DFT results

[PET-MAD-S 1.6 (machine-learned potential)] Ti₂TaAg₃Al₆ (No. 107), neutral Ti_Ta defect, 48-atom cell, μ_i = μ_i(pure element): formation enthalpy = -0.24 eV
[r²SCAN] RhCo₅Pt₂ (No. 139): mean density of states in a window of roughly ±0.4 eV centred on E_F = 0.832 states/eV per atom, spin polarisation in the vicinity of the Fermi level = -66.65 %, max. atomic spin moment m_s = 2.168 Bohr magnetons
[r²SCAN] Pd₈AgGa₂ (No. 12): cell parameter a = 13.74 angstrom, b lattice parameter = 4.027 angstrom, unit-cell parameter c = 6.332 angstrom, density ρ = 11.07 g/cm^3, average nearest-neighbour interatomic distance = 2.568 angstrom, conventional unit cell angle β = 109.9 °
[AM05] TiCl3, sheet: max. atomic spin moment m_s = 0.914 Bohr magnetons
[HSE06] PbSbO2I (P21/m), (110) surface, 11.0 Å film: calculated bandgap energy = 3.23 eV [measured: bulk PbSbO2I (alloy, I4/mmm): band gap 2.48 eV (UV/Vis diffuse reflectance)]
[r²SCAN] h-YInO₃, Pb_In defect, site fraction 1/6: substitution energy E_sub = 2.68 eV
[MACE-MPA-0 (machine-learned potential)] CaPt4Ag (F-43m), Cd substituting for Ag, 1 in 8: substitution energy E_sub = -0.66 eV
[r2SCAN+D3(BJ)-ATM] Rb4IrO4 (I4/m), (100) surface, 12.2 Å film (remark: not the ground state; doubtful: it includes the strain energy of another functional's geometry): surface energy per unit area = 0.61 J m-2
[LDA] YNpH4 (P4/mmm): atomic volume = 11.2 Å3/atom
[HSE06] TiMoAlN (No. 164), neutral V_Mo defect, 32 atoms per supercell: mean density of states in a window of roughly ±0.4 eV centred on E_F = 0.282 states/eV per atom
[PBEsol] Sr₄Mg₃ (101) (No. 139), thickness t = 8.1 Å: mean density of states in a window of roughly ±0.2 eV centred on E_F = 1.031 states/eV per atom
[PBEsol] Ag₂CuAl (No. 99): mean density of states in a window of roughly ±0.2 eV centred on E_F = 0.253 states/eV per atom, mean Fermi velocity ⟨v_F⟩ = 10.39 10⁵ m/s, VRH shear modulus G = 37.21 GPa, VRH-averaged elastic modulus E = 101.5 GPa, elastic stiffness c11 = 150.6 GPa, elastic stiffness c12 = 110.3 GPa
[PET-OMAD-S (machine-learned potential)] ordered Ge₀.₃₇₅Si₀.₆₂₅ (No. 115), neutral V_Si defect (next to 2 Ge and 2 Si), Ge-rich environment, 32 atoms per supercell: formation enthalpy = 2.90 eV
[PBEsol] IrSn₂ (No. 225): mean density of states in a window of roughly ±0.4 eV centred on E_F = 0.433 states/eV per atom
[HSE06] FeCo₃Ge (No. 63) (remark: doubtful: it includes the strain energy of another functional's geometry): E_form = -0.25 eV/atom
[PBEsol] In₂Te (010) (No. 63), thickness t = 6.5 Å: work function = 4.46 eV
[r²SCAN] LaAl₂C₂ (101̄1) (No. 164), thickness t = 5.5 Å: surface energy per unit area = 1.31 J m-2
[HSE06] Rb₄AuBr₃ (No. 65), neutral Rbᵢ defect, 32 atoms per supercell: calculated largest energy gap near the Fermi level = 3.427 eV, calculated E_LUMO − E_HOMO = 0.230 eV, total spin moment m_s of the cell = 1 Bohr magnetons, max. atomic spin moment m_s = 0.043 Bohr magnetons
[r²SCAN] MnAu12Ag3 (P4/mmm), neutral Ag vacancy (site 1 of 2), 32-atom cell: mean density of states in a window of roughly ±0.4 eV centred on E_F = 0.315 states/eV per atom, spin polarisation in the vicinity of the Fermi level = -7.26 %, total spin moment m_s of the cell = 9.341 Bohr magnetons, max. atomic spin moment m_s = 4.486 Bohr magnetons
[WC] SrPtH₄ (No. 71), neutral Cuᵢ defect, 36 atoms per supercell (remark: doubtful): total spin moment m_s of the cell = 0.001 Bohr magnetons, max. atomic spin moment m_s = 0.000 Bohr magnetons
[vdW-DF3-opt2] hexagonal Ti₃Sn: mean density of states in a window of roughly ±0.4 eV centred on E_F = 1.246 states/eV per atom
[r2SCAN+SOC] Sr₂Mg₃GaSn₄ (No. 115), neutral Bᵢ defect, 30 atoms per supercell: mean density of states in a window of roughly ±0.4 eV centred on E_F = 0.269 states/eV per atom
[r2SCAN+rVV10] Sc₃Pd₂Ni (No. 164): mean density of states in a window of roughly ±0.4 eV centred on E_F = 0.651 states/eV per atom
[rVV10] ZrW2MoS8 (Cm), neutral S vacancy (site 4 of 4), 24-atom cell (remark: doubtful: it relaxed to a cell whose proportions differ from the given one's by over 8%): mean density of states in a window of roughly ±0.4 eV centred on E_F = 0.320 states/eV per atom